Calculated properties

[LDA] In2Al2AsSb3 in P-4m2 (remark: without LO-TO splitting): highest phonon wavenumber at q = 0 (without LO–TO splitting) = 336 1/cm
[PET-OMAD-S+D3(BJ) (machine-learned potential)] WAlO4 in C2/m, (001) plane strained biaxially by +1% (remark: without LO-TO splitting): highest phonon wavenumber at q = 0 (without LO–TO splitting) = 871 1/cm
[PET-MAD-S 1.6+D3(BJ) (machine-learned potential)] BeZn2Te3 in P3m1, P = 1.5 GPa (remark: without LO-TO splitting): highest phonon wavenumber at q = 0 (without LO–TO splitting) = 477 1/cm
[r2SCAN] ordered Sr0.5Ca1.5Ag3Al in R3m (remark: without LO-TO splitting): highest phonon wavenumber at q = 0 (without LO–TO splitting) = 227 1/cm
[PBEsol] ZrSiO4 in I-4m2 (remark: without LO-TO splitting): highest phonon wavenumber at q = 0 (without LO–TO splitting) = 777 1/cm [experiment: ZrSiO4 (zircon, tetragonal, I41/amd): highest zone-centre phonon 1008 cm⁻¹ (Raman spectroscopy)]
[PBEsol] MgCd5Se2Te4 in P3m1 (remark: without LO-TO splitting): highest phonon wavenumber at q = 0 (without LO–TO splitting) = 269 1/cm
[HSE06] L12 Ni3Sn, +1.6% uniaxial deformation along [001], cell otherwise fixed (remark: without LO-TO splitting): highest phonon wavenumber at q = 0 (without LO–TO splitting) = 249 1/cm
[EAM (force field)] MoNiAl2 in Fm-3m (remark: without LO-TO splitting): highest phonon wavenumber at q = 0 (without LO–TO splitting) = 233 1/cm
[rVV10] RhO2F6 in P-1 (remark: without LO-TO splitting): highest phonon wavenumber at q = 0 (without LO–TO splitting) = 1558 1/cm
[rVV10] Fe2Ga2S5 in P-3m1, +1.2% uniaxial deformation along [11-20] (remark: not the ground state; without LO-TO splitting): highest phonon wavenumber at q = 0 (without LO–TO splitting) = 374 1/cm
[HSE06] ordered Ga0.25Sc0.25In0.5N in Cmmm (remark: without LO-TO splitting): highest phonon wavenumber at q = 0 (without LO–TO splitting) = 659 1/cm
[PBEsol] Li2SiO3 in Cmc21 (remark: without LO-TO splitting): highest phonon wavenumber at q = 0 (without LO–TO splitting) = 1013 1/cm
[MACE-MPA-0 (machine-learned potential)] TaPt3 in Pm-3m (remark: without LO-TO splitting): highest phonon wavenumber at q = 0 (without LO–TO splitting) = 157 1/cm
[MACE-MPA-0 (machine-learned potential)] ScSbSe in P4/nmm, +3% uniaxial strain along [001] (remark: without LO-TO splitting): highest phonon wavenumber at q = 0 (without LO–TO splitting) = 194 1/cm
[BEEF-vdW] Pd2AgZn in Fm-3m (remark: without LO-TO splitting): highest phonon wavenumber at q = 0 (without LO–TO splitting) = 180 1/cm
[EAM (force field)] ZrPd3Au2 in Cmmm, +2% biaxial strain in the (001) plane (remark: without LO-TO splitting): highest phonon wavenumber at q = 0 (without LO–TO splitting) = 200 1/cm
[LDA] TaPd2Al in P4/mmm (remark: without LO-TO splitting): highest phonon wavenumber at q = 0 (without LO–TO splitting) = 308 1/cm
[PBEsol] ReRh2 in Cmcm, (010) plane strained biaxially by +1% (remark: without LO-TO splitting): highest phonon wavenumber at q = 0 (without LO–TO splitting) = 250 1/cm
[MACE-MPA-0 (machine-learned potential)] TiTaCr4 in F-43m, (110) plane strained biaxially by +2% (remark: without LO-TO splitting): highest phonon wavenumber at q = 0 (without LO–TO splitting) = 293 1/cm
[r2SCAN] Fe2BiSbO8 in Immm (remark: without LO-TO splitting): highest phonon wavenumber at q = 0 (without LO–TO splitting) = 704 1/cm
[PET-MAD-S 1.6 (machine-learned potential)] SrTe in P63/mmc, P = 4.5 GPa (remark: without LO-TO splitting): highest phonon wavenumber at q = 0 (without LO–TO splitting) = 182 1/cm
[r2SCAN+D3(BJ)] SO2 in P21, P = 6 GPa (remark: without LO-TO splitting): highest phonon wavenumber at q = 0 (without LO–TO splitting) = 1298 1/cm [experiment: SO2 (Aea2) at ambient pressure: highest zone-centre phonon 1322 cm⁻¹ (infrared absorption)]
[HISS] In2Al3P5 in I-4m2, at 3 GPa (remark: without LO-TO splitting): highest phonon wavenumber at q = 0 (without LO–TO splitting) = 485 1/cm
[HISS] Mg3Nb2O8 in C2/m, -1.5% uniaxial deformation along [001] (remark: without LO-TO splitting): highest phonon wavenumber at q = 0 (without LO–TO splitting) = 900 1/cm